Simulation summary

According to LDA, Ir2Pt2Cu3 intermetallic in P-1 has a computed band gap of 0.0 eV.

According to HSE06, the (11-20) surface of KICl2 (potassium dichloroiodate) in P6_3/mmc (t_film = 10.0 Å) has a computed band gap of 3.3 eV.

At the PBEsol level, ZnHg2Cd2Se4S in Cm shows a computed band gap of 0.0 eV.

At the HSE06 level, the (10-10) surface of VCu2 intermetallic in P6/mmm (t_film = 10.7 Å) shows a computed band gap of 0.0 eV.

At the PBEsol level, the (010) surface of Ti2AgAl3 in Cmmm (12.4 Å film) shows a computed band gap of 0.0 eV.

According to HSE06, the (100) surface of Ir2CuO6 (iridium copper oxide) in P4_2/mnm (t_film = 6.7 Å) has a computed band gap of 0.0 eV.

At the HSE06 level, a (100) film of Sc2Co2Zn intermetallic (ca. 10 Å thick, in the ordered crystal's own setting, outermost Co sites occupied by Ni) shows a computed band gap of 0.0 eV.

According to PBEsol, Ba3In2Ge4 (barium indium germanide) in C2/m has a computed band gap of 0.0 eV.

According to B1WC, Sc4Te5Se in C2 has a computed band gap of 1.2 eV.

At the HSE06 level, the (010) surface of La2GaAl5 intermetallic in Amm2 (t_film = 16.5 Å) shows a computed band gap of 0.0 eV.

At the HISS level, the (100) surface of Cu7Al3 intermetallic in C2/m (t_film = 12.8 Å) shows a computed band gap of 0.0 eV.

At the mTASK level, Ac2SeSH2 in C2/m shows a computed band gap of 4.2 eV.

At the HSE06 level, Mg4PdBi in C2/c shows a computed band gap of 0.0 eV.

In experiments on TiCo (Pm-3m), the band gap is 0 eV (a metal, no gap). According to SOGGA, TiCo intermetallic in Pnma has a computed band gap of 0.0 eV.

In experiments on Ga0.5In0.5As (alloy), the band gap is 0.8 eV (polycrystal, 100 K, direct, n = 5e16 to 2.5e18 cm-3, photoconductivity). According to HSE06, the chalcopyrite GaInAs2(110) surface (t_film = 12.5 Å) has a computed band gap of 1.4 eV.

According to PBEsol, Hf4GaSi (hafnium gallium silicide) in I422 has a computed band gap of 0.0 eV.

At the r²SCAN level, the (001) surface of Ti2As (titanium arsenide) in Pnma (t_film = 8.1 Å) shows a computed band gap of 0.0 eV.

According to PBEsol, the (11-20) surface of BaCu2In intermetallic in R-3m (t_film = 4.5 Å) has a computed band gap of 0.0 eV.

According to N12-SX, CdCs2AsH in P2_1/m has a computed band gap of 2.1 eV.

According to PBEsol, a (11-20) film of Sr2LaTe3 (strontium lanthanum telluride) (thickness ≈ 9 Å, indexed as {110} in the underlying cubic cell) has a computed band gap of 0.0 eV.

According to PBEsol, KLiBr2 (potassium lithium bromide) in Cmcm has a computed band gap of 4.3 eV.

In experiments on Al0.6Ga0.4N (alloy, wurtzite, P63mc), the band gap is 4.72 eV (film, 295 K, optical transmission). At the DD-RSH-CAM level, Ga2Al3N5 (gallium aluminum nitride) in Imm2 shows a computed band gap of 5.1 eV.

According to HSE06, a sheet of CoO8Cl2 in R-3 (1-layer) has a computed band gap of 4.9 eV.

At the HSE06 level, the (11-20) surface of Sr2RhZn intermetallic in R3m (t_film = 8.6 Å) shows a computed band gap of 0.0 eV.